Computed values

Compound & Space group & System & Functional & Remark & Result & lab value \\
\hline
zinc-blende InP & F-43m & Ge on P's site & the study of a defect (r²SCAN+rVV10, against HSE06's band edges) & - & E_form (mid-gap Fermi level, growth conditions favoring the defect) 0.83 eV & - \\
Li2MgGe & F-43m & - & r²SCAN+rVV10 & - & atomic volume 16.3 Å³ per atom & - \\
monoclinic Cu₈MnSn₃Se₄S₈ & Cm, No. 8 & - & HSE06 & - & computed electronic band gap 0.00 eV & - \\
Ba3GeO4 & Pmn21 & - & r2SCAN & - & enthalpy of formation -2.46 eV atom⁻¹ & - \\
LiAlO2 & P41212 & - & HSE06 & - & computed electronic band gap 6.55 eV & - \\
tetragonal RhIr₄ & I4/m, No. 87 & - & r²SCAN+rVV10 & - & density 20.73 g cm⁻³; energy relative to competing phases 0 meV per atom; E_coh 7.26 eV atom⁻¹; Fermi-level density of states 0.97 per eV per atom & - \\
hexagonal MoTe₂ & P6₃/mmc, No. 194 & - & HSE06+D3 & - & enthalpy of formation -0.34 eV atom⁻¹ & MoTe2 (P21/m): formation enthalpy = -84 kJ/mol (powder, 298.15 K, quoted from O'Hare and Hope) \\
rhombohedral HgSbAs & R3m, No. 160 & - & r²SCAN+rVV10 & - & enthalpy of formation 0.07 eV atom⁻¹ & - \\
orthorhombic CuPtPS₂ & Cmc2₁, No. 36 & - & r²SCAN+rVV10 & no self-trapped carrier was found & energy gain upon hole self-trapping 0.00 eV & - \\
cubic Ir₃Ge₇ & Im3̄m, No. 229 & - & r2SCAN & - & atomic volume 16.5 Å³ per atom & - \\
TaW7 & Im-3m & - & BEEF-vdW & - & enthalpy of formation -0.05 eV atom⁻¹ & - \\
cubic Fe₂CoSn & F4̄3m, No. 216 & (331) surface plane & r2SCAN & - & surface energy γ 1.54 J m-2 & - \\
monoclinic Gd₃Bi₂O₈ & Cm, No. 8 & - & r2SCAN & - & elongation of the Wulff polyhedron 1.06; equilibrium crystal shape (ECS) flatness 1.184; weighted surface energy γ̄ (Wulff shape) 0.60 J m-2; formation energy of a 5 nm nanoparticle -2.520 eV atom⁻¹; sphericity of the Wulff shape 0.91 & - \\
La2H4Se & R-3m & - & r2SCAN & - & net spin moment 0.00 μ_B/atom & - \\
rhombohedral Pt₂Se₃ & R3̄m, No. 166 & neutral V_Se, Se-rich regime & r²SCAN+rVV10 & - & ΔEf 2.07 eV & - \\
weberite-type Sm₃TaO₇ & C222₁, No. 20 & - & HSE06 & 4f levels left out & computed smallest direct gap 5.37 eV; computed band gap with SOC 5.02 eV & - \\
tetragonal BiNbO₄ & I4₁/a, No. 88 & (101) surface plane & band alignment in G0W0 (on r²SCAN's bands) & - & G₀W₀ ionisation potential (IP) 6.67 eV; EA (G0W0, most stable surface) 2.40 eV & - \\
orthorhombic Ba₂In₅As₅ & Pnma, No. 62 & - & r²SCAN+rVV10 & - & modulus of rigidity 28 GPa; Young's modulus 71 GPa & - \\
monoclinic SnNbO₄ & C2/c, No. 15 & (100) surface plane & r2SCAN & - & surface energy γ 0.60 J m-2 & - \\
K2AgVS4 & Fddd & - & DD-r²SCANH with spin-orbit coupling & - & computed electronic band gap 3.08 eV & - \\
orthorhombic Bi2Se3 & Pnma & Ge on Bi's site & r²SCAN+rVV10, against HSE06's band edges & - & donor level below the CBM 0.91 eV; acceptor CTL w.r.t. VBM 0.62 eV; depth ΔE of the deepest defect level from the closer of Ec and Ev 0.62 eV; defect luminescence band maximum 1.09 eV; classical capture barrier 1.41 eV & - \\
tongbaite (Cr₃C₂) & - & (112) surface plane, nonmagnetic calculation & PBEsol & - & vacuum work function 4.70 eV & - \\
monoclinic CrSn₃Ge₈Te₁₂ & Cm, No. 8 & - & r²SCAN+rVV10 & - & atomic volume 28.3 Å³ per atom & - \\
hexagonal La₅Ru₁₉As₁₂ & P6̄2m, No. 189 & - & r2SCAN & - & computed electronic band gap 0.00 eV & - \\
orthorhombic TaNiSi & Pnma, No. 62 & (112) surface plane, nonmagnetic calculation & r²SCAN+rVV10 & - & surface energy γ 2.84 J m-2 & - \\
Ca5Rh & Pnma & - & r²SCAN+rVV10 & - & net spin moment 0.00 μ_B/atom & - \\
tetragonal BaPtSn₃ & I4mm, No. 107 & - & RPBE & - & RPBE adsorption energy of CO -0.93 eV & - \\
Cs8Hg7TiH8F48 & Cm & (111) surface & r2SCAN & - & surface energy γ 0.15 J m-2 & - \\
rhombohedral Sc₂InS & R3̄m, No. 166 & - & RPA on RPBE's orbitals, for r²SCAN+rVV10's lowest face & - & surface energy γ (RPA) 0.99 J m-2 & - \\
La2N & R-3m & (10-17) surface & r2SCAN & - & vacuum work function 2.44 eV & - \\
columbite MnNb₂O₆ & - & - & r2SCAN & - & net spin moment 0.00 μ_B/atom & - \\
tetragonal CsAuSnS₃ & P4/mcc, No. 124 & - & r²SCAN+rVV10 & - & net spin moment 0.00 μ_B/atom & - \\